{"compound": "ZrAu4", "space_group": "Pnma", "method": "r2SCAN", "stiffness coefficient c11 [GPa]": 239, "stiffness coefficient c12 [GPa]": 109, "stiffness coefficient c13 [GPa]": 131, "stiffness coefficient c22 [GPa]": 233, "stiffness coefficient c23 [GPa]": 102, "stiffness coefficient c33 [GPa]": 257}
{"compound": "Ni2CuB2", "space_group": "P4/mbm", "method": "r2SCAN", "stiffness coefficient c11 [GPa]": 369, "stiffness coefficient c12 [GPa]": 195, "stiffness coefficient c13 [GPa]": 228, "stiffness coefficient c33 [GPa]": 289, "stiffness coefficient c44 [GPa]": 152, "stiffness coefficient c66 [GPa]": 106}
{"compound": "La2CuZn3Ge4", "space_group": "P-4m2", "method": "r2SCAN", "stiffness coefficient c11 [GPa]": 130, "stiffness coefficient c12 [GPa]": 61.6, "stiffness coefficient c13 [GPa]": 58.8, "stiffness coefficient c33 [GPa]": 146, "stiffness coefficient c44 [GPa]": 55.4, "stiffness coefficient c66 [GPa]": 37.2}
{"compound": "NbCoRuAl", "space_group": "F-43m", "method": "r2SCAN", "stiffness coefficient c11 [GPa]": 308, "stiffness coefficient c12 [GPa]": 168, "stiffness coefficient c44 [GPa]": 123}
{"compound": "D022-TiGa3", "method": "r2SCAN", "stiffness coefficient c11 [GPa]": 212, "stiffness coefficient c12 [GPa]": 91.8, "stiffness coefficient c13 [GPa]": 50.7, "stiffness coefficient c33 [GPa]": 211, "stiffness coefficient c44 [GPa]": 82.0, "stiffness coefficient c66 [GPa]": 119}
{"compound": "La2NiCoO6", "space_group": "P21/c", "method": "r2SCAN+U", "stiffness coefficient c46 [GPa]": 2.0}
{"compound": "CuRuO3F", "space_group": "P-1", "method": "r2SCAN", "stiffness coefficient c45 [GPa]": -7.5, "stiffness coefficient c46 [GPa]": -5.6, "stiffness coefficient c56 [GPa]": -6.1}
{"compound": "CoFeCrO4", "space_group": "Imma", "method": "r2SCAN+U", "stiffness coefficient c11 [GPa]": 302, "stiffness coefficient c12 [GPa]": 128, "stiffness coefficient c13 [GPa]": 160, "stiffness coefficient c22 [GPa]": 331, "stiffness coefficient c23 [GPa]": 155, "stiffness coefficient c33 [GPa]": 281}
{"compound": "Zr2Ni3Si4", "space_group": "Cmce", "method": "r2SCAN", "stiffness coefficient c44 [GPa]": 93.2, "stiffness coefficient c55 [GPa]": 118, "stiffness coefficient c66 [GPa]": 92.4}
{"compound": "TiRhPdCu", "space_group": "Pmmm", "method": "r2SCAN", "stiffness coefficient c44 [GPa]": 117, "stiffness coefficient c55 [GPa]": 112, "stiffness coefficient c66 [GPa]": 125}
{"compound": "Ag2SbF8", "space_group": "C2/m", "method": "r2SCAN+rVV10", "stiffness coefficient c11 [GPa]": 95.2, "stiffness coefficient c12 [GPa]": 21.1, "stiffness coefficient c13 [GPa]": 53.8, "stiffness coefficient c22 [GPa]": 75.8, "stiffness coefficient c23 [GPa]": 13.8, "stiffness coefficient c33 [GPa]": 116}
{"compound": "scheelite YLF", "method": "r2SCAN", "stiffness coefficient c11 [GPa]": 126, "stiffness coefficient c12 [GPa]": 57.2, "stiffness coefficient c13 [GPa]": 64.8, "stiffness coefficient c33 [GPa]": 171, "stiffness coefficient c44 [GPa]": 40.7, "stiffness coefficient c66 [GPa]": 23.4, "experimental value": "C11 121 GPa (tetragonal, single crystal, 298 K), C12 60.9 GPa (tetragonal, single crystal, 298 K), C13 52.6 GPa (tetragonal, single crystal, 298 K), C33 156 GPa (single crystal), C44 40.6 GPa (ultrasonic), C66 17.7 GPa (ultrasonic)"}
{"compound": "ZnFeSn2O6", "space_group": "P1", "method": "r2SCAN+U", "stiffness coefficient c24 [GPa]": 13.3, "stiffness coefficient c25 [GPa]": -20.4, "stiffness coefficient c26 [GPa]": -0.1, "stiffness coefficient c34 [GPa]": 6.2, "stiffness coefficient c35 [GPa]": -17.1, "stiffness coefficient c36 [GPa]": -2.6}
{"compound": "CoPt", "space_group": "C2/m", "method": "r2SCAN", "stiffness coefficient c11 [GPa]": 363, "stiffness coefficient c12 [GPa]": 139, "stiffness coefficient c13 [GPa]": 159, "stiffness coefficient c22 [GPa]": 411, "stiffness coefficient c23 [GPa]": 136, "stiffness coefficient c33 [GPa]": 328}
{"compound": "InAl2SnS6", "space_group": "C2/c", "method": "r2SCAN", "stiffness coefficient c46 [GPa]": 12.3}
{"compound": "SrRu2Ga3", "space_group": "Cmcm", "method": "r2SCAN", "stiffness coefficient c44 [GPa]": 74.1, "stiffness coefficient c55 [GPa]": 25.8, "stiffness coefficient c66 [GPa]": 33.9}
{"compound": "CsAlH5As3O12", "space_group": "Cc", "method": "r2SCAN", "stiffness coefficient c44 [GPa]": 16.5, "stiffness coefficient c55 [GPa]": 30.3, "stiffness coefficient c66 [GPa]": 28.7, "stiffness coefficient c15 [GPa]": -2.1, "stiffness coefficient c25 [GPa]": -0.3, "stiffness coefficient c35 [GPa]": 1.4}
{"compound": "HfTaW", "space_group": "Imma", "method": "r2SCAN", "stiffness coefficient c11 [GPa]": 309, "stiffness coefficient c12 [GPa]": 138, "stiffness coefficient c13 [GPa]": 165, "stiffness coefficient c22 [GPa]": 259, "stiffness coefficient c23 [GPa]": 158, "stiffness coefficient c33 [GPa]": 277}
{"compound": "NiMn2(PO4)3", "space_group": "C2", "method": "r2SCAN+U", "remark": "elastically unstable", "stiffness coefficient c44 [GPa]": 33.2, "stiffness coefficient c55 [GPa]": 67.6, "stiffness coefficient c66 [GPa]": 15.6, "stiffness coefficient c15 [GPa]": 9.7, "stiffness coefficient c25 [GPa]": 5.0, "stiffness coefficient c35 [GPa]": 22.5}
{"compound": "V4SiC3", "space_group": "P6_3/mmc", "method": "r2SCAN", "stiffness coefficient c11 [GPa]": 439, "stiffness coefficient c12 [GPa]": 162, "stiffness coefficient c13 [GPa]": 166, "stiffness coefficient c33 [GPa]": 414, "stiffness coefficient c44 [GPa]": 188}
{"compound": "Sr2Bi", "space_group": "I4/mmm", "method": "r2SCAN+rVV10", "stiffness coefficient c11 [GPa]": 50.6, "stiffness coefficient c12 [GPa]": 11.5, "stiffness coefficient c13 [GPa]": 14.4, "stiffness coefficient c33 [GPa]": 77.5, "stiffness coefficient c44 [GPa]": 18.6, "stiffness coefficient c66 [GPa]": 24.7}
{"compound": "NbO2", "space_group": "P21/c", "method": "r2SCAN", "stiffness coefficient c46 [GPa]": -2.9}
{"compound": "TiNi4Ga3", "space_group": "P4/mmm", "method": "r2SCAN", "stiffness coefficient c11 [GPa]": 291, "stiffness coefficient c12 [GPa]": 83.8, "stiffness coefficient c13 [GPa]": 161, "stiffness coefficient c33 [GPa]": 215, "stiffness coefficient c44 [GPa]": 103, "stiffness coefficient c66 [GPa]": 32.1}
{"compound": "Pd8SnAs2", "space_group": "P-1", "method": "r2SCAN", "stiffness coefficient c11 [GPa]": 202, "stiffness coefficient c12 [GPa]": 137, "stiffness coefficient c13 [GPa]": 133, "stiffness coefficient c22 [GPa]": 184, "stiffness coefficient c23 [GPa]": 131, "stiffness coefficient c33 [GPa]": 232}